When CaAg<sub>6</sub>Ge<sub>2</sub> (space group P4/mmm) (biaxially strained by +2% in the (001) plane) is calculated with DFT-HSE06, the volume per atom is 19.8 Å^3/atom. Experimentally, unstrained WN (P-6m2) has a volume of 10.23 Å³/atom (diffraction). When δ-tungsten mononitride (space group P-6m2) (ε_[0001] = +3%, uniaxial) is calculated with DFT (LDA), the volume per atom is 10.0 Å^3/atom. We ran DFT-PBEsol on MoWGe4 (space group Cmmm) (at 8 GPa) and found that its volume per atom is 14.3 Å^3/atom. We ran DFT-r2SCAN on Ru2NiAl3 (space group P4/mmm) and found that its volume per atom is 12.8 Å^3/atom. When ZrAg<sub>3</sub>S<sub>4</sub> (space group P-43m) is calculated with MS2, the volume per atom is 28.0 Å^3/atom. We ran DFT-HSE06 on BaLaAlO<sub>4</sub> (space group Imma) and found that its volume per atom is 15.8 Å^3/atom. We ran DFT-PBEsol on Mg<sub>4</sub>LaAl<sub>3</sub> (space group P4/mmm) and found that its volume per atom is 23.6 Å^3/atom. When FeNbO<sub>3</sub> (space group R-3c) is calculated with DFT-PBEsol, the volume per atom is 11.2 Å^3/atom. We ran DFT-r2SCAN on SrRhIrGe<sub>2</sub> (space group I-4m2) and found that its volume per atom is 19.1 Å^3/atom. We ran r2SCAN+rVV10 on Ag2WBr6 (space group R-3) and found that its volume per atom is 26.7 Å^3/atom. Experimentally, AgSbTe2 (P4/mmm) has a volume of 27.91 Å³/atom (293 K, diffraction). We ran DFT-PBEsol on AgSbTe2 (space group Amm2) and found that its volume per atom is 26.6 Å^3/atom. When CaCoNiSi<sub>2</sub> (space group Imma) is calculated with DFT-PBEsol, the volume per atom is 14.6 Å^3/atom.